When ordered Ba₀.₅Ca₀.₅ZrO₃ (No. 38) is calculated with SevenNet-0 (machine-learned potential) (remark: without LO-TO splitting), the highest-frequency Γ mode without LO–TO splitting is 745 cm-1.

When CaMnSbBr (Pmm2) is calculated with MACE-MPA-0 (machine-learned potential) (remark: not the ground state; without LO-TO splitting), the highest-frequency Γ mode without LO–TO splitting is 227 cm-1.

When Na₂KPS₄ (No. 121) is calculated with DFT-PBE (remark: without LO-TO splitting), the highest-frequency Γ mode without LO–TO splitting is 515 cm-1.

We ran TPSS on ordered Si₀.₅Sn₀.₅ (No. 186) (ε_biax = +1% in the (0001) plane) (remark: without LO-TO splitting) and found that its highest-frequency Γ mode without LO–TO splitting is 336 cm-1.

When ScYN₂ (No. 123) (+1.6% uniaxial strain parallel to [110]) is calculated with DFT-PBE (remark: without LO-TO splitting), the highest-frequency Γ mode without LO–TO splitting is 516 cm-1.

When ZrTiSrPbO₆ (No. 216) is calculated with DFT-PBEsol (remark: without LO-TO splitting), the highest-frequency Γ mode without LO–TO splitting is 832 cm-1.

We ran PET-MAD-S 1.6 (machine-learned potential) on PdPtSbPb (No. 156) (remark: without LO-TO splitting) and found that its highest-frequency Γ mode without LO–TO splitting is 188 cm-1.

We ran PET-OMat-S (machine-learned potential) on NiCoSi₄ (No. 123) (remark: without LO-TO splitting) and found that its highest-frequency Γ mode without LO–TO splitting is 382 cm-1.

When Zn₅CaO₆ (No. 156) is calculated with MACE-MPA-0 (machine-learned potential) (remark: without LO-TO splitting), the highest-frequency Γ mode without LO–TO splitting is 548 cm-1.

When B2 TiNi (Pm-3m) (at 9 GPa) is calculated with EAM (force field) (remark: without LO-TO splitting), the highest-frequency Γ mode without LO–TO splitting is 295 cm-1.

When NbLaSr₂O₆ (No. 123) is calculated with SevenNet-l3i5 (machine-learned potential) (remark: without LO-TO splitting), the highest-frequency Γ mode without LO–TO splitting is 750 cm-1.

Experimentally, CuInO2 (R-3m) has a highest zone-centre phonon of 678 cm⁻¹ (3-layer polytype, powder, Raman). We ran SevenNet-l3i5 (machine-learned potential) on 3R-copper indium oxide (remark: without LO-TO splitting) and found that its highest-frequency Γ mode without LO–TO splitting is 618 cm-1.